Within PBE, WHfO₄ (P4/mmm) is found to have a ΔEf of -2.40 eV/atom.
Within PBE+D3(BJ), defect chalcopyrite cadmium gallium selenide is found to have a cell volume per atom of 25.5 A^3/atom. Experiment gives CdGa2Se4 (I-4) a volume of 25.28 Å³/atom (diffraction).
In4AlGaSe3S3 (Cm) (+1% biaxial strain in the (001) plane) was studied in SevenNet-l3i5+D3(BJ) (machine-learned potential) (remark: doubtful: it relaxed to a cell whose proportions differ from the given one's by over 8%), where its cell volume per atom equals 22.9 A^3/atom.
Within r²SCAN, Ni₂MoIrSi₄ (Pm) is found to have a density of states N(E) averaged over approximately EF ± 0.2 eV of 0.272 states/eV per atom.
ordered W₀.₇₅Mo₀.₂₅O₃ (P4) (-2% isotropic strain within the (001) plane) was studied in PET-OMAD-S (machine-learned potential), where its cell volume per atom equals 13.2 A^3/atom.
fluorite-type CoSi2 (Fm-3m) (-4.5% biaxial strain in the (001) plane, other dimensions held) was studied in GFN1-xTB (tight binding) (remark: without LO-TO splitting), where its highest optical phonon frequency at Γ equals 437 1/cm.
Within PET-MAD-S 1.6 (machine-learned potential), Al₂InScN₄ (P3m1) (-0.75% isotropic strain within the (112̄0) plane) is found to have an E_strain of 1.304 meV per atom and a direction-averaged in-plane stress σip (positive for tension) of -2.229 GPa.
VCrTe₄ (Imma) (under 2 GPa) was studied in r²SCAN, where its computed energy band gap equals 0.00 eV.
Within SevenNet-l3i5 (machine-learned potential), Mg7La (P4/mmm) is found to have a bulk modulus B0 of 35 GPa.
NiCaSi₂O₆ clinopyroxene (uniaxially strained by -1% along [001]) was studied in PBE+U, where its largest atomic spin magnetic moment equals 1.760 μ_B.
Within PBE, MgCaSrBaSi₂O₈ (P3m1) (uniaxially strained by +3% along [0001]) (remark: doubtful) is found to have a direction-averaged hole mass mh (harmonic mean) of 2.872 mₑ.
Within PBE0@PBE, AlGa₂P₃ (I4̄m2) is found to have a computed minimum direct band gap of 3.136 eV.
GeBi2Se2Te2 (R3m) was studied in rVV10, where its ρ equals 6.860 g/cm³, its average nearest-neighbor distance equals 2.981 Å, its unit-cell parameter a equals 4.294 Å, its lattice parameter c equals 41.10 Å and its mean bond length between the Bi site and its 6 nearest neighbours equals 3.071 Å.
Within PBEsol, CaNi2P2 (I4/mmm) (+3.6% uniaxial strain along [001]) is found to have a unit-cell parameter a of 3.825 Å, a lattice parameter c of 9.592 Å, a ρ of 5.192 g/cm³, an average nearest-neighbor distance of 2.401 Å, a smallest first-neighbour distance of calcium of 2.954 Å and a first-shell Ca bond distance (max.) of 3.067 Å. In experiments on unstrained CaNi2P2 (I4/mmm), a = 3.916, c = 9.363 Å.
Within PBE, VTi₂HfS₈ (Pmmm) is found to have a cell volume per atom of 20.3 A^3/atom.
Within SevenNet-0 (machine-learned potential), defect chalcopyrite cadmium aluminum selenide (I4̄) (+2.4% isotropic strain within the (001) plane) is found to have a cell volume per atom of 27.5 A^3/atom. In experiments on unstrained CdAl2Se4 (I-4), the volume is 25.20 Å³/atom (diffraction).